Computed values

C6H28N6S6Si2 in P-1 was studied in DFT (r2SCAN), where its formation enthalpy equals -0.35 eV atom⁻¹.

GeSi3 in Pmmn was studied in HSE03, where its computed lowest direct band-gap energy E_dir equals 1.128 eV.

Within r2SCAN+D3(BJ), AsSeCl in P21/m is found to have a bulk modulus of 24 GPa.

corundum-type vanadium sesquioxide in R-3c, #167 (+0.5% isotropic strain within the (11-20) plane) was studied in MS-B86bl, where its volume per atom equals 10.3 Å³/atom. As measured, unstrained V2O3 (R-3c) has a volume of 9.88 Å³/atom (diffraction).

Al6AuCuLa6Si4 in P-62m, #189 (+1.5% isotropic strain within the (0001) plane) was studied in optPBE-vdW, where its electronic density of states near the Fermi level (within about 0.4 eV) equals 0.482 states/eV per atom.

ordered GeS0.75Te0.25 in Amm2, #38 was studied in SCAN (remark: doubtful: the gap is so narrow that the bands may be inverted), where its CBM effective mass equals 0.18 m₀.

VNiSi in Pnma was studied in DFT (r2SCAN), where its bulk modulus equals 214 GPa.

Within DFT (PBEsol), Mg5ZnSTe5 in P3m1 is found to have a CBM effective mass of 0.17 m₀.

ZnNiPt2 in I4/mmm, #139 (ferromagnetic configuration) was studied in DFT (r2SCAN), where its volume per atom equals 13.7 Å³/atom.

Within DFT (r2SCAN), SnFe7 in I4/mmm, #139 (remark: doubtful: the cells may differ in a second way, such as a distortion that only some of them made, so their differences needn't come from the stated change) is found to have a mean bond length between the Sn site and its 12 nearest neighbours of 2.724 Å.

Bi2UY in P4/mmm, #123 was studied in PBEsol+SOC, where its total magnetic moment per atom equals 0.56 Bohr magnetons per atom.

Within LAK, FeRuNaP2 in F222, #22 (ordered, space group F222) is found to have an electronic density of states near the Fermi level (within about 0.4 eV) of 0.486 states/eV per atom.

Mg4K2Cs2Sb3As in I4mm, #107 was studied in HISS, where its computed lowest direct band-gap energy E_dir equals 1.938 eV, its hole eff. mass (directional harmonic avg.) equals 0.527 m₀, its G_VRH equals 12.84 GPa, its E_VRH equals 31.66 GPa, its elastic stiffness coefficient c11 equals 53.22 GPa and its elastic stiffness coefficient c12 equals 8.64 GPa.

Ni3RuV3Si5 in R3m, #160 was studied in BEEF-vdW (remark: doubtful: it includes the strain energy of another functional's geometry), where its formation enthalpy equals -0.16 eV atom⁻¹.

Within rev-vdW-DF2, In2Se5 in Cc is found to have a CBM effective mass of 0.22 m₀.

orpiment (arsenic trisulfide) in P2_1/c, #14 was studied in r2SCAN+D3(BJ), where its hole eff. mass (directional harmonic avg.) equals 1.141 m₀.